First-principles data

Formula, Symmetry, Functional, Result, experiment
BaLa2RuO7, No. 14, r2SCAN, mean Bader charge on barium atoms 1.60 e; mean Bader charge on lanthanum atoms 2.17 e; mean Bader charge on ruthenium atoms 2.21 e; mean Bader charge on oxygen atoms -1.16 e, -
Sc2PtAg, No. 123, r2SCAN, first-neighbor distance r(Sc–Pt) 2.84 Å; first-neighbor distance r(Sc–Ag) 2.96 Å, -
Sr2EuPtO6, No. 14, r2SCAN, formation energy -2.29 eV per atom, -
LaTaN2S, No. 99, r2SCAN, me* (∥ ab) 1.4 m_0; effective electron mass in the c direction 0.21 m_0, -
LaY2Ni4Al2, No. 12, r2SCAN, mean Bader charge on lanthanum atoms 1.35 e; mean Bader charge on yttrium atoms 1.52 e; mean Bader charge on nickel atoms -1.54 e; mean Bader charge on aluminum atoms 0.88 e, -
Sr2Cu3Si5, No. 72, r2SCAN, real part of the relative permittivity at 633 nm 5.3; imaginary part of the relative permittivity at 633 nm 19, -
Au3GaSb, No. 11, r2SCAN, unscreened Drude plasma energy 5.36 eV; minimum unscreened plasma energy over polarizations 3.59 eV; lowest plasmon energy 11.49 eV; −ε1/ε2 at 633 nm 0.37; total solar absorptance of an opaque surface 32 %; visible light transmittance of a 10 nm film 24 %, -
silver chromate, No. 227, r²SCAN+SOC, r2SCAN gap with SOC 1.43 eV, "Ag2CrO4 (orthorhombic, Pnma): band gap = 1.69 eV (powder, 300 K, UV-vis diffuse reflectance)"
Tl4SnS3, P4/ncc, r²SCAN+rVV10, me* (∥ ab) 0.27 m_0; effective electron mass in the c direction 0.17 m_0, -
SrCaMo2O8, No. 119, r2SCAN, n-type DOS effective mass 1.3 m_0; Nc at 300 K 3.5e+19 per cm³; energy separation between the two lowest conduction bands 0.52 eV; hole effective mass mh* 6.3 m_0; DOS effective mass m*_DOS (holes) 11 m_0; valence band effective density of states Nv at 300 K 9.6e+20 per cm³, -
Cs3Tl3PbBr8, No. 166, r²SCAN+rVV10, electric field gradient Vzz at Pb 0.93 ×10²¹ V/m²; asymmetry parameter of the electric field gradient at Pb 0.00, -
KEuPSe4, No. 11, r²SCAN+rVV10, elastic stiffness constant C46 -2.2 GPa, -
C10H14N2NiO6, No. 4, r²SCAN+rVV10, rate of change of the band gap with pressure -103 meV/GPa; calculated change in band gap per unit volumetric strain 2.08 eV; calculated rate of change of the minimum vertical gap with the natural logarithm of volume 2.08 eV; d(log moment)/d(log volume) 0.00; bulk modulus 20.3 GPa, -
C10H13ClN4O, No. 9, HSE06, calculated direct band gap 4.06 eV; calculated Eg (with SOC) 4.02 eV, -
Y4Au5In, No. 123, r2SCAN, calculated band gap 0.00 eV, -
SnBrCl, No. 62, r²SCAN+rVV10, elastic stiffness constant C11 24.4 GPa; elastic stiffness constant C12 12.6 GPa; elastic stiffness constant C13 9.6 GPa; elastic stiffness constant C22 41.7 GPa; elastic stiffness constant C23 14.5 GPa; elastic stiffness constant C33 26.6 GPa, -